First-principles data

Q: What does HISS give for Cu3AsS4 (I-42m) (remark: doubtful)?
A: The calculated bandgap energy is 1.11 eV.
In experiments on it, the band gap is 1.2 eV.

Q: What does HSE06 hybrid DFT give for ordered Au2Sn0.5Si0.5Bi2 (Pm)?
A: The calculated bandgap energy is 0.00 eV.

Q: What does HSE12s give for NaAgTe (F-43m)?
A: The calculated bandgap energy is 1.50 eV.

Q: What does HSE06 hybrid DFT give for CaScZn4 (Pmmm)?
A: The calculated bandgap energy is 0.00 eV.

Task: estimate the HSE06 hybrid DFT result for Na2PdH6 (Fm-3m) (+2% strain applied along the [001] axis).
Answer: calculated bandgap energy 3.78 eV

Q: What does CAM-B3LYP give for zinc sulfide (ZnS) (P6_3mc) (+0.5% strain applied along the [1-100] axis)?
A: The calculated bandgap energy is 5.98 eV.
Experimentally, unstrained ZnS (F-43m) has a band gap of 3.7 eV (295 K, optical transmission).

Task: estimate the HSE06+D3(BJ) result for titanium disulfide (TiS2) (P6_3mc) (+2.4% biaxial strain in (0001), no Poisson relaxation).
Answer: calculated bandgap energy 0.81 eV
Measurements on unstrained TiS2 (C6, P-3m1) find an optical gap of 0.7 eV (298 K, Ti1+xS2, x near 0).

Task: estimate the PBEsol+D3(BJ) result for Cs2KTlCl6 (Fm-3m).
Answer: calculated bandgap energy 2.30 eV

Task: estimate the DD-r2SCANH result for tetradymite-type Bi2Te2Se (R-3m) (+3.6% shear deformation between [11-20] and [1-100]).
Answer: calculated bandgap energy 0.64 eV
In experiments on Bi2Te2Se (R-3m), the band gap is 0.3 eV (n-type).

Q: What does rev-vdW-DF2 give for Mg2Y6Ga3Si (I4mm) (under biaxial strain of -1.6% in the (001) plane)?
A: The calculated bandgap energy is 0.00 eV.

Task: estimate the HSE03 result for Rh2Ni2Mg3In (Fmmm) (under biaxial strain of -3% in the (100) plane).
Answer: calculated bandgap energy 0.00 eV

Q: What does DD-RSH-CAM give for thallium hexafluoroantimonate (TlSbF6) (R-3m)?
A: The calculated bandgap energy is 7.91 eV.